crystal	space group	system	method	remark	result	experimental value
CrTaC2	P4/mmm, No. 123	-	MACE-MPA-0 (machine-learned potential)	-	volume 10 Å3/atom	-
In6P5As	P3m1, No. 156	-	PBE	-	a-axis length 4.231 Å; lattice parameter c 20.85 Å; crystal density 4.719 g/cm³; average nearest-neighbor distance ⟨dNN⟩ 2.590 Å	-
PbMnPAs	P3m1	-	MACE-MPA-0 (machine-learned potential)	-	volume 20 Å3/atom	-
LuGaGe	Imma, No. 74	in the LuGaSn lattice	PBE	-	density of states N(E) averaged over approximately EF ± 0.2 eV 0.540 states/eV per atom	-
La2Co3Cu3	Pmmm, No. 47	(001) in-plane biaxial strain of +2.4%, no out-of-plane cell relaxation	RPBE	doubtful	density of states N(E) averaged over approximately EF ± 0.2 eV 0.695 states/eV per atom	-
body-centered cubic gold	-	-	PBE	-	average vF 13.80 10⁵ m/s; elastic stiffness constant C11 128.4 GPa; elastic stiffness constant C12 137.8 GPa; elastic stiffness constant C44 55.01 GPa	-
CoB (cobalt monoboride)	Cmcm, No. 63	uniaxial strain ε = +2.4% along [100]	rev-vdW-DF2	-	volume 8 Å3/atom	unstrained CoB (Pnma): volume = 7.86 Å³/atom (diffraction)
EuBaHfTiO6	F-43m, No. 216	(001) biaxial strain, ε = -1%	PBE	-	largest local spin magnetic moment μ_spin 6.569 μ_B; E_strained − E_unstrained 3.276 meV atom⁻¹; average in-plane stress (tensile positive) -3.665 GPa	-
LiMgC12	P6/mmm, No. 191	-	PBE	without LO-TO splitting	highest-frequency Γ mode without LO–TO splitting 1441 1/cm	-
VNbO4	P-4m2, No. 115	-	MS2	-	net magnetization 0.3 Bohr magnetons per atom	-
BaBrI	F-43m, No. 216	at 8 gigapascals	rVV10	without LO-TO splitting	highest-frequency Γ mode without LO–TO splitting 138 1/cm	-
SnGe2Si3N8	C2/m, No. 12	uniaxial strain ε = +2.4% along [100]	PET-OMat-S (machine-learned potential)	-	E_strained − E_unstrained 7.695 meV atom⁻¹; uniaxial stress (+ tensile, − compressive) 10.01 GPa	-
HfTe2 (hafnium(IV) telluride)	P-3m1, No. 164	-	LDA	doubtful	average vF 5.198 10⁵ m/s	-
Cd6Te5Se	P31m, No. 157	(0001) biaxial strain, ε = +1.6%	PBE	-	volume 36 Å3/atom	-
Ta4W4SiCN4	C222, No. 21	-	PBEsol	-	volume 12 Å3/atom	-
AlSc2InN4	I4/mmm, No. 139	-	MACE-MPA-0 (machine-learned potential)	-	arithmetic mean of the Voigt and Reuss shear moduli 129.9 GPa; VRH Young's modulus 321.1 GPa; elastic stiffness constant C11 337.8 GPa; elastic stiffness constant C12 128.4 GPa; elastic stiffness constant C13 135.0 GPa; elastic stiffness constant C33 352.2 GPa	-
NaCuH2S2	C2, No. 5	-	r²SCAN	-	lowest zone-centre optic mode frequency (negative when imaginary) 83.18 1/cm	-
TaAlF5	Immm, No. 71	(001) biaxial strain, ε = +4.5%	r²SCAN	-	density of states N(E) averaged over approximately EF ± 0.2 eV 0.651 states/eV per atom	-
SiO2 (silicon(IV) oxide)	C2, No. 5	at 5 gigapascals	non-SCC DFTB (tight binding)	-	volume 15 Å3/atom	SiO2 (P3221) at ambient pressure: volume = 12.57 Å³/atom (diffraction)
HfTiO4	P-4m2	at 12 GPa	TPSS	doubtful	directionally averaged hole effective mass (harmonic mean) 1.443 m₀	-
MgCdSn2O6	R3	-	PBE	-	ΔEf -1.7 eV/atom	-
γ-copper monobromide	F-43m, No. 216	-	GFN1-xTB (tight binding)	-	Poisson's ratio from the Hill-averaged bulk and shear moduli 0.394; isotropic aggregate VP 3.703 km s⁻¹; polycrystalline shear wave velocity 1.552 km s⁻¹; Debye temperature from elastic constants 179.9 K	longitudinal speed of sound = 3.33 km/s (single crystal, low temperature, resonant Brillouin scattering), Debye temperature = 163 K (from elastic constants, from the elastic constants measured by Hanson et al.)
GeSnO4	P63, No. 173	-	WC	-	me* 0.45 m₀	-
SnSi11	P3m1, No. 156	-	MACE-MPA-0 (machine-learned potential)	without LO-TO splitting	highest-frequency Γ mode without LO–TO splitting 423 1/cm	-
ZnSiN2 (zinc silicon nitride)	P3m1, No. 156	under uniaxial strain of +1.6% in the [1-100] direction, other dimensions fixed	PBEsol	-	E_strained − E_unstrained 2.497 meV atom⁻¹; uniaxial stress (+ tensile, − compressive) 4.936 GPa	-
CuBiCl4	C2/m, No. 12	-	PBE+rVV10L	-	computed min. direct gap 0.654 eV	-
Pb6CdZnSe8	P2/m	-	PET-OMAD-S (machine-learned potential)	-	compression modulus 53 GPa	-
SnGePCl	-	sheet, both in-plane lattice constants changed by +1.5%	LAK	-	CBM depth below vacuum 4.3 eV	-
NaCl-type stannous sulfide	-	-	PBE	-	arithmetic mean of the Voigt and Reuss shear moduli 32.19 GPa; VRH Young's modulus 80.51 GPa; elastic stiffness constant C11 130.8 GPa; elastic stiffness constant C12 15.30 GPa; elastic stiffness constant C44 21.30 GPa; Poisson's ratio from the Hill-averaged bulk and shear moduli 0.251	SnS (Pnma): shear modulus = 23.1 GPa (at room temperature, from the speeds of sound, on a sintered polycrystal), Young's modulus = 39.6 GPa (ultrasonic pulse echo), Poisson's ratio = 0.251 (polycrystal, 97% dense, ultrasonic longitudinal and transverse speeds)
BN (boron nitride)	P-6m2, No. 187	uniaxial strain ε = +1.5% along [11-20]	rev-vdW-DF2	without LO-TO splitting	highest-frequency Γ mode without LO–TO splitting 1325 1/cm	unstrained BN (hexagonal, AA' stacking, P63/mmc): highest zone-centre phonon = 1366 cm⁻¹ (Raman spectroscopy)
6H-cadmium diiodide	P-3m1, No. 164	-	PBE+D3(BJ)	-	a-axis length 4.248 Å; lattice parameter c 20.52 Å; crystal density 5.691 g/cm³; average nearest-neighbor distance ⟨dNN⟩ 3.002 Å	a = 4.24, c = 20.52 Å (P-3m1 polytype with c = 20.52 A); CdI2 (α, hexagonal): density = 5.67 g/cm³ (303 K)
SrCaAl4Si4	P2/m, No. 10	(001) biaxial strain, ε = -1%	revTPSS	doubtful	density of states N(E) averaged over approximately EF ± 0.2 eV 0.109 states/eV per atom	-